First-principles data

* CoPdNi2Si8 (space group Cm), at 3 GPa: PBEsol density of states within about 0.4 eV of the Fermi energy 0.212 states/eV per atom
* Ni$_{2}$CoMn (space group Pmmm), -0.5% uniaxial strain parallel to [001]: PW91 density of states within about 0.4 eV of the Fermi energy 1.189 states/eV per atom, maximum atom-resolved spin moment 2.859 μ_B
* FeGe$_{2}$ (space group Fmmm), +2% (110) biaxial strain: PW91 (remark: doubtful: the run may have ended in a false, metastable or unconverged electronic or spin state) density of states within about 0.4 eV of the Fermi energy 0.489 states/eV per atom, maximum atom-resolved spin moment 1.349 μ_B [expt.: unstrained FeGe2 (I4/mcm): ordered moment 1.2 μB (for Fe)]
* ordered NbS$_{1.75}$Se$_{0.25}$ (space group Cm): PBE (remark: doubtful) density of states within about 0.4 eV of the Fermi energy 0.671 states/eV per atom
* Cu$_{4}$Nb$_{5}$Si$_{4}$ (space group I4/m), +1% (001) biaxial strain: LDA density of states within about 0.4 eV of the Fermi energy 0.362 states/eV per atom
* Ti$_{2}$WNbSe$_{8}$ (space group P3m1), P = 6 GPa: GFN1-xTB (tight binding) density of states within about 0.4 eV of the Fermi energy 0.828 states/eV per atom
* VHf$_{2}$N$_{3}$ (space group P2$_{1}$/m): PBEsol density of states within about 0.4 eV of the Fermi energy 0.446 states/eV per atom, spin polarization ratio near the Fermi energy 15.04 %, maximum atom-resolved spin moment 0.933 μ_B, E − E(P2/m ordering) -1.131 meV atom⁻¹
* Ta4GaTe4Se4 (space group F-43m): PBE (remark: doubtful) density of states within about 0.4 eV of the Fermi energy 0.425 states/eV per atom
* MoW$_{2}$NbSe$_{8}$ (space group Pmm2), -0.75% (010) biaxial strain: GFN1-xTB (tight binding) (remark: doubtful: the average over energy may be far from the value at the Fermi level itself, and can even change the other way) density of states within about 0.4 eV of the Fermi energy 0.308 states/eV per atom
* orthorhombic perovskite RuCaO$_{3}$, +1.6% uniaxial strain parallel to [100]: PBEsol density of states within about 0.4 eV of the Fermi energy 0.669 states/eV per atom, spin polarization ratio near the Fermi energy -13.40 %, maximum atom-resolved spin moment 0.625 μ_B, strain energy per atom 1.445 meV atom⁻¹, σ$_{uniaxial}$ (tensile > 0) 2.715 GPa
* SnSi7 (space group P21/m), +1.6% uniaxial strain along [001]: GFN1-xTB (tight binding) density of states within about 0.4 eV of the Fermi energy 0.137 states/eV per atom, strain energy per atom 2.208 meV atom⁻¹, σ$_{uniaxial}$ (tensile > 0) 1.798 GPa
* LiVS2 (space group C2/m): PBEsol density of states within about 0.4 eV of the Fermi energy 0.557 states/eV per atom, maximum atom-resolved spin moment 1.031 μ_B
* Ti$_{7}$CN$_{6}$ (space group R$\bar{3}$m), -2.4% uniaxial strain parallel to [0001]: PBE density of states within about 0.4 eV of the Fermi energy 0.394 states/eV per atom, strain energy per atom 7.317 meV atom⁻¹, σ$_{uniaxial}$ (tensile > 0) -9.961 GPa
* TiTaNb5N7 (space group I4mm), +2.4% shear strain between [001] and [100]: PBE density of states within about 0.4 eV of the Fermi energy 0.453 states/eV per atom, strain energy per atom 1.566 meV atom⁻¹, τ 2.014 GPa
* TaNbN2 (space group P-6), -0.8% biaxial strain in the (0001) plane: PBE density of states within about 0.4 eV of the Fermi energy 0.125 states/eV per atom
* Si8CGe7 (space group Amm2), -1% uniaxial strain along [100]: r2SCAN density of states within about 0.4 eV of the Fermi energy 0.045 states/eV per atom, strain energy per atom 1.061 meV atom⁻¹, σ$_{uniaxial}$ (tensile > 0) -1.677 GPa